Computed values

1. Ag2HgGeS4 [I-42m], Se substituting for S, 1 in 16: r2SCAN+rVV10 calculated width of the largest electronic gap close to E_F 0.480 eV, calculated ε(lowest unoccupied) − ε(highest occupied) 0.480 eV
2. MgCdSSe [Cm], (010) surface, 6.3 Å film: LDA IP 6.12 eV
3. TaMgGe, slab model of the (001) surface, ~14 Å thick, indexed on the ordered crystal's axes, outermost Mg replaced by In: SOGGA N(E) within ~0.2 eV of E_F 0.573 states/eV per atom
4. CdAt₂ [No. 164]: TPSS (remark: doubtful: it includes the strain energy of another functional's geometry) formation enthalpy -0.64 eV/atom
5. GaCo₂Ta [No. 225], substitutional niobium on the tantalum site (NbTa), 1 in every 8 substituted: r2SCAN N(E) within ~0.4 eV of E_F 0.222 states/eV per atom, spin polarization ratio near the Fermi energy 87.01 %, total spin moment m_s of the cell 16 μB, highest spin moment of any atom 1.163 μB
6. Ti₂Hf₄CN₅ [No. 156], neutral hafnium vacancy (VHf) (site 4 of 4), 48-atom host supercell, chemical potentials taken from the elemental phases: PET-OMat-S (machine-learned potential) defect formation energy 5.17 eV
7. AlTa₂, slab model of the (101) surface, thickness ~10 Å, Co replacing the outermost Al atoms: v2-sregTM work function 4.33 eV
8. MnNa₂GeO₄ [No. 7], substitutional iron on the manganese site (FeMn), 1 in every 4 substituted: BEEF-vdW (remark: doubtful: it includes the strain energy of another functional's geometry) energy of substitution 1.28 eV
9. D024 Pt₃Zr, (0001) facet, film 20.8 angstroms in thickness: SG4 N(E) within ~0.2 eV of E_F 0.345 states/eV per atom
10. PdMgSr [No. 62], (100) facet, film 11.3 angstroms in thickness: r2SCAN E_surf 0.89 J/m^2
11. SnSi₇Ge₈ [No. 115], substitutional boron on the silicon site (BSi) (site 3 of 4), 1 in every 14 substituted: LDA (remark: doubtful: it includes the strain energy of another functional's geometry) energy of substitution 0.85 eV
12. Ga₄Au₃IrLa₂ [No. 21]: PBEsol N(E) within ~0.4 eV of E_F 0.571 states/eV per atom
13. Co₈RhIr₅ [No. 5]: MACE-MPA-0 (machine-learned potential) incompressibility 261 GPa
14. Pb₂HgSr₄ [No. 166], substitutional scandium on the strontium site (ScSr) (7-fold site), 1 in every 16 substituted: PBEsol energy of substitution 1.14 eV
15. A15 PtMo₃: GAM N(E) within ~0.4 eV of E_F 1.032 states/eV per atom
16. VTi₃Te₈ [No. 166]: r2SCAN (remark: doubtful: it includes the strain energy of another functional's geometry) formation enthalpy -0.72 eV/atom
17. PuTe₂ [No. 129]: r2SCAN N(E) within ~0.4 eV of E_F 0.871 states/eV per atom, spin polarization ratio near the Fermi energy 84.59 %, highest spin moment of any atom 5.095 μB
18. Bi₅SbS₃Te₆, neutral sulfur vacancy (VS) (site 2 of 3) in a sheet, 30-atom host supercell, chemical potentials taken from the elemental phases: PET-OMat-S+D3(BJ) (machine-learned potential) defect formation energy 1.71 eV
19. Zn₂AuTi [No. 225]: PBEsol+DMFT calculated band-gap energy 0.00 eV
20. HgCu₂SiS₄ [No. 31]: DD-PBE0 calculated width of the largest electronic gap close to E_F 1.435 eV, calculated ε(lowest unoccupied) − ε(highest occupied) 1.435 eV
21. Fr2ScAgCl6 [Fm-3m], (110) surface, 14.7 Å film: PBEsol conduction band minimum below the vacuum level 3.40 eV
22. LiCo6Ge6 [P-31m], Al substituting for Ge (site 3 of 3), 1 in 18: r2SCAN N(E) within ~0.4 eV of E_F 0.739 states/eV per atom
23. Ni₃Sr₂ [No. 164]: r2SCAN formation enthalpy -0.05 eV/atom
24. PtBa₂Si [No. 38]: PET-OMat-S (machine-learned potential) volume per atom 31.8 Å^3/atom
25. Sc8CuC4 [P-1], Hf substituting for Sc (site 1 of 2), 1 in 16: r2SCAN N(E) within ~0.4 eV of E_F 0.733 states/eV per atom
26. HfTeSe₄, substitutional yttrium on the hafnium site (YHf) in a sheet, 25% Y-doped: r2SCAN+D3(BJ) work function 6.01 eV
27. Cs2PdSe2 [Pbam]: PBEsol total (electronic + ionic) dielectric constant 10.7
28. RuMn₅Nb₆ [No. 71], (001) facet, film 6.5 angstroms in thickness: r2SCAN magnetic moment 0.66 μB per atom
29. CuCo₇ [No. 44], (100) facet, film 3.7 angstroms in thickness: r2SCAN E_surf 2.48 J/m^2
30. Ni₇Co₂Fe₃ [No. 5]: HSEsol calculated band-gap energy 0.00 eV
31. ScLaO₃ [No. 11], (001) facet, film 6.4 angstroms in thickness: HISS+SOC calculated minimum direct band gap 5.247 eV; vs experiment: bulk ScLaO3 (Pnma): band gap 6.0 eV (onset of optical conductivity)
32. AlMoN₂ [No. 156]: PBEsol volume per atom 11.0 Å^3/atom